| crystal | experiment | method | V/N [Å3/atom] |
|---|---|---|---|
| beta-gallia | volume 10.44 Å³/atom (273 K, diffraction) | LDA | 10.6 |